First-principles data

Task: estimate the r2SCAN result for tetragonal ScAsO4 (I-4m2, No. 119) (lattice fixed to that of ScSbO4).
Answer: mean distance to the nearest neighbour 1.757 Å and mean distance from the As site to its 4 nearest neighbours 1.703 Å

In experiments on CaTiO3 (I4/mcm), the volume is 11.76 Å³/atom (298 K, diffraction).
Q: What does MACE-MPA-0 (machine-learned potential) give for tetragonal CaTiO3 (I4/mcm, No. 140)?
A: The volume is 11.5 Å³/atom.

Q: What does GLLB-SC give for trigonal CdHgS2 (P3m1, No. 156) (+0.75% equibiaxial strain in (0001))?
A: The theoretical band gap is 1.02 eV.

Task: estimate the MEAM (force field) result for MnCoNi6 (P4/mmm) (+1.6% biaxial strain in the (001) plane, other dimensions held).
Answer: energy relative to the unstrained cell 6.881 meV/atom and mean in-plane stress, positive in tension 5.941 GPa

Task: estimate the r²SCAN+rVV10 result for trigonal GeBiSb3S7 (P3m1, No. 156) (remark: doubtful).
Answer: hole mass (harmonic mean over directions) 0.703 m_e

Q: What does PBEsol give for tetragonal Hg2SeTe (P-4m2, No. 115)?
A: The density is 7.942 g/cm³, the mean distance to the nearest neighbour is 2.717 Å, the lattice constant a is 4.489 Å, the lattice constant c is 6.305 Å and the mean distance from the Hg site to its 4 nearest neighbours is 2.744 Å.

Task: estimate the r2SCAN result for orthorhombic Mn2RuCo (Pmmm, No. 47).
Answer: density of states within about 0.2 eV of the Fermi level 0.948 states/eV per atom, mean Fermi velocity 3.277 10⁵ m/s, spin polarisation near the Fermi level 36.23 % and largest spin moment on one atom 2.865 μB

Task: estimate the PBE result for a sheet of HgBiSeS2.
Answer: electron affinity 4.23 eV

Task: estimate the PBEsol result for cuprite (Cu2O) (-1.2% equibiaxial strain in (001)) (remark: doubtful).
Answer: mean in-plane stress, positive in tension -0.098 GPa

Task: estimate the r2SCAN result for trigonal LaYO3 (P3m1, No. 156).
Answer: mean electron effective mass 1.02 m_e

Task: estimate the PBEsol result for tetragonal B2S2Te (I41md, No. 109) (P = 1.5 GPa).
Answer: mean electron effective mass 0.91 m_e

Task: estimate the LDA result for B2 RuGa (Pm-3m, No. 221) (lattice fixed to that of RuAl).
Answer: density of states within about 0.2 eV of the Fermi level 0.855 states/eV per atom and mean Fermi velocity 4.958 10⁵ m/s

Task: estimate the GW (G0W0@PBE) result for trigonal In2PAs (P3m1, No. 156).
Answer: theoretical smallest direct gap 0.615 eV

Q: What does PBEsol give for cubic V6GaSi (Pm-3, No. 200)?
A: The lattice constant a is 4.687 Å, the density is 6.505 g/cm³, the mean distance to the nearest neighbour is 2.356 Å, the shortest distance from Si to its first shell of neighbours is 2.604 Å and the longest distance from Si to its first shell of neighbours is 2.604 Å.

Q: What does PET-OMat-S (machine-learned potential) give for monoclinic TaNbW2C4 (P2/m, No. 10) (+1% biaxial strain in (100), no Poisson relaxation)?
A: The energy relative to the unstrained cell is 4.926 meV/atom and the mean in-plane stress, positive in tension is 7.080 GPa.

Q: What does PBEsol give for orthorhombic Mn4InAlB4 (Cmmm, No. 65) (under +1.5% shear between [001] and [100])?
A: The mean distance to the nearest neighbour is 2.016 Å, the shortest distance from B to its first shell of neighbours is 1.714 Å and the longest distance from B to its first shell of neighbours is 1.763 Å.

Task: estimate the PBE result for rhombohedral Lu2Mn3Co4 (R-3m, No. 166).
Answer: formation energy -0.07 eV/atom

Q: What does PBEsol give for monoclinic Ta3Nb3C2N4 (Cm, No. 8) (P = 5 GPa)?
A: The longest distance from Nb to its first shell of neighbours is 2.221 Å and the change in volume is -1.407 %.

Task: estimate the PBE result for YLuSe2F2 (R-3m) (+1.6% biaxial strain in the (0001) plane).
Answer: lowest optical phonon at the zone centre (negative if imaginary) 38.57 cm⁻¹ and mean electronic relative permittivity 5.462

Task: estimate the HSE06 result for trigonal Cs4Au6S5 (P31m, No. 157).
Answer: theoretical smallest direct gap 3.238 eV

Q: What does PBEsol give for Nb4AsP3 (C2) (+1.6% biaxial strain in the (001) plane, other dimensions held)?
A: The energy relative to the unstrained cell is 11.46 meV/atom and the mean in-plane stress, positive in tension is 7.149 GPa.

Task: estimate the PBE+U result for orthorhombic Gd2PtNiP2 (Pmc21, No. 26).
Answer: formation energy -1.25 eV/atom

Experiment gives BP (F-43m) an electronic permittivity of 8.2 (zinc-blende) and a refractive index of 3.32 (at 488 nm, 298 K, Brewster angle).
Task: estimate the PBE result for cubic BP.
Answer: mean electronic relative permittivity 9.191, long-wavelength refractive index (mean over directions) 3.032 and birefringence (extraordinary less ordinary index) 0.000

Q: What does rev-vdW-DF2 give for hexagonal MoReSe4 (P-6m2, No. 187) (lattice fixed to that of MoReS4)?
A: The mean distance to the nearest neighbour is 2.510 Å and the mean distance from the Se site to its 3 nearest neighbours is 2.510 Å.

In the lab, unstrained KCd4P3 (R-3m) shows a = 4.353, c = 35.381 Å (200 K, diffraction).
Q: What does PBEsol give for rhombohedral KCd4P3 (R-3m, No. 166) (-1.5% equibiaxial strain in (0001))?
A: The lattice constant a is 4.263 Å, the lattice constant c is 35.52 Å, the density is 5.183 g/cm³, the mean distance to the nearest neighbour is 2.655 Å, the shortest distance from Cd to its first shell of neighbours is 2.518 Å and the longest distance from Cd to its first shell of neighbours is 2.711 Å.

Task: estimate the r²SCAN+rVV10 result for trigonal In3GaSe2S2 (P3m1, No. 156) (-1% equibiaxial strain in (0001)) (remark: without LO-TO splitting).
Answer: highest zone-center phonon frequency 299 cm-1

Task: estimate the PBEsol result for rhombohedral GeSn4 (R-3m, No. 166) (remark: doubtful).
Answer: density of states within about 0.2 eV of the Fermi level 0.086 states/eV per atom

Task: estimate the r2SCAN result for tetragonal LaCrO2S (P4/mmm, No. 123) (remark: not the ground state).
Answer: density of states within about 0.2 eV of the Fermi level 0.087 states/eV per atom, spin polarisation near the Fermi level 95.80 % and largest spin moment on one atom 2.746 μB

In the lab, InP (F-43m) shows a formation enthalpy of -88.7 kJ/mol (298 K).
Q: What does PET-OMAD-S (machine-learned potential) give for zinc-blende InP (F-43m)?
A: The formation energy is -0.20 eV/atom.

Task: estimate the PBEsol result for trigonal InGa3Al2N6 (P3m1, No. 156) (-1% equibiaxial strain in (11-20)).
Answer: lattice constant a 3.192 Å, lattice constant c 15.58 Å, density 5.532 g/cm³, mean distance to the nearest neighbour 1.926 Å, shortest distance from In to its first shell of neighbours 2.058 Å and longest distance from In to its first shell of neighbours 2.159 Å

In the lab, GeTe (rhombohedral ferroelectric, R3m) at ambient pressure shows a highest zone-centre phonon of 127 cm⁻¹ (Raman scattering).
Q: What does PBEsol give for α-GeTe (R3m, No. 160) (P = 6 GPa) (remark: doubtful: differences from other cells or methods may come from unequal k-meshes, smearings or other settings; without LO-TO splitting)?
A: The highest zone-center phonon frequency is 93 cm-1.

Task: estimate the PBEsol result for cubic SnSi2 (Fm-3m, No. 225).
Answer: formation energy 0.69 eV/atom